Calculated properties

Crystal & Space group & Case & Method & Remark & Result & expt. \\
\hline
rutile MgF₂ & - & under an applied pressure of 10 GPa & r2SCAN meta-GGA & - & computed band gap 8.67 eV & MgF2 (P42/mnm) at ambient pressure: band gap 12.0 eV \\
I-AuBr & - & ε_biax = -1% in the (110) plane & PET-OMat-S+D3(BJ) (machine-learned potential) & - & energy relative to the unstrained cell 0.222 meV/atom; mean in-plane stress, positive in tension -0.125 GPa & - \\
C₅Si₇ & P3m1 & - & TPSS & - & density of states within about 0.4 eV of the Fermi level 0.176 states/eV per atom & - \\
TiZr₃O₈ & I4̄2m & at the lattice parameters of HfZr₃O₈ & DFT (PBE) & - & mean distance to the nearest neighbour 1.999 Å; mean distance from the Ti site to its 4 nearest neighbours 1.867 Å & - \\
2H-CuAlO2 & P63/mmc & -2.4% biaxial strain in the (0001) plane & r2SCAN meta-GGA & - & lowest optical phonon at the zone centre (negative if imaginary) 77.66 cm⁻¹ & - \\
AlScO₃ & I4/mcm & - & r2SCAN meta-GGA & doubtful & hole mass (harmonic mean over directions) 1.119 m_e & - \\
Pd₃IrSi₄ & Pm & at the lattice parameters of IrNi₃Si₄ & DFT-LDA & - & density of states within about 0.2 eV of the Fermi level 0.188 states/eV per atom & - \\
TiNbAlC & P63mc & - & r2SCAN meta-GGA & - & computed band gap 0.00 eV & - \\
B2 NiMn & Pm-3m & at 8 GPa & PET-OMat-S (machine-learned potential) & - & volume 11.9 Å³/atom & NiMn (Pm-3m) at ambient pressure: volume 13.23 Å³/atom (diffraction) \\
LuSnAlC2 & P-4m2 & - & DFT (PBE) & - & energy of formation 0.77 eV/atom & - \\
HfTe₂ & - & two-dimensional crystal & PW91 & - & density of states within about 0.2 eV of the Fermi level 0.234 states/eV per atom; mean in-plane Young's modulus of the sheet 44.06 N/m & - \\
AlSb & P4/mmm & - & PET-OMat-S (machine-learned potential) & - & volume 25.9 Å³/atom & AlSb (F-43m): volume 28.86 Å³/atom (diffraction) \\
Ga6P2As3Sb & Cm & - & GFN1-xTB (tight binding) & - & volume 24.2 Å³/atom & - \\
Bi & P6₃/mmc & - & r2SCAN meta-GGA & - & volume 31.2 Å³/atom & Bi (R-3m): volume 35.39 Å³/atom (diffraction) \\
HfZrSnSiO8 & Pmmm & +2.25% shear strain between [010] and [100] & SevenNet-0 (machine-learned potential) & - & energy relative to the unstrained cell 2.275 meV/atom; shear stress 2.772 GPa & - \\
TiPbBa₂O₆ & P4/mmm & under an applied pressure of 8 GPa & vdW-DF & - & hole mass (harmonic mean over directions) 1.367 m_e & - \\
NaBiTi2O6 & R3 & -0.8% uniaxial strain along [0001] & r2SCAN meta-GGA & - & computed smallest direct gap 3.174 eV & unstrained Bi0.5Na0.5TiO3 (rhombohedral perovskite, R3c): band gap 3.07 eV (powder, UV-vis absorption) \\
Cd₆S₂Se₃Te & P3m1 & - & Stillinger-Weber (force field) & - & shear modulus (Hill average) 30.61 GPa; Young's modulus (Hill average) 77.03 GPa; elastic constant C11 94.13 GPa; elastic constant C12 33.31 GPa; elastic constant C13 30.35 GPa; elastic constant C33 102.2 GPa & - \\
rock-salt BaSe & Fm-3m & +1.5% biaxial strain in the (001) plane, other dimensions held & DFT (PBEsol) & - & static permittivity 14.5 & unstrained BaSe (Fm-3m): static permittivity 10.7 \\
SnHfO₄ & Cmmm & uniaxial [001] strain of -0.5% & DFT (PBE) & - & energy relative to the unstrained cell 0.356 meV/atom; uniaxial stress, positive in tension -1.682 GPa & - \\
Ti2ZrMoSi4 & Pm & - & MACE-MPA-0 (machine-learned potential) & - & volume 15.3 Å³/atom & - \\
ThAl2 & P6/mmm & +2.4% uniaxial strain along [0001], other dimensions held & LDA+SOC & - & density of states within about 0.2 eV of the Fermi level 0.203 states/eV per atom; mean Fermi velocity 3.812 10⁵ m/s & - \\
BiSbSeTe₂ & - & two-dimensional crystal, biaxially strained in plane by -1% & DFT (PBE) & - & energy relative to the unstrained cell 1.486 meV/atom; mean in-plane stress, positive in tension -0.762 N/m & - \\
SnZrCs₄I₁₂ & R3̄m & - & PET-MAD-S 1.6+D3(BJ) (machine-learned potential) & without LO-TO splitting & top optical phonon 202 cm-1 & - \\
HgZn & P-6m2 & - & DFT (PBEsol) & without LO-TO splitting & top optical phonon 161 cm-1 & - \\
RuHfSr₂O₆ & I4/m & - & SevenNet-0 (machine-learned potential) & - & volume 13.2 Å³/atom & - \\
Cd2ZnSe3 & P3m1 & - & r2SCANh & - & computed smallest direct gap 1.733 eV & Cd2ZnSe3 (alloy, P63mc): band gap 1.99 eV (295 K, photoluminescence) \\
PdPtNi₂ & C2/m & ε_biax = -2% in the (001) plane & SevenNet-0 (machine-learned potential) & - & volume 13.3 Å³/atom & - \\
SrBaTi2O6 & P4/mmm & - & DFT (PBE) & doubtful & hole mass (harmonic mean over directions) 1.132 m_e & - \\
GaInO₃ & R3̄ & uniaxial [0001] strain of +0.8% & SevenNet-0 (machine-learned potential) & - & volume 11.6 Å³/atom & unstrained GaInO3 (P63/mmc): volume 11.42 Å³/atom (diffraction) \\
Sn₂BaO₃ & P4/nmm & - & rev-vdW-DF2 & - & density of states within about 0.4 eV of the Fermi level 0.198 states/eV per atom & - \\
Pt4S3Se5 & P3m1 & +2.4% biaxial strain in the (0001) plane & DFT-LDA & - & density of states within about 0.4 eV of the Fermi level 0.259 states/eV per atom & - \\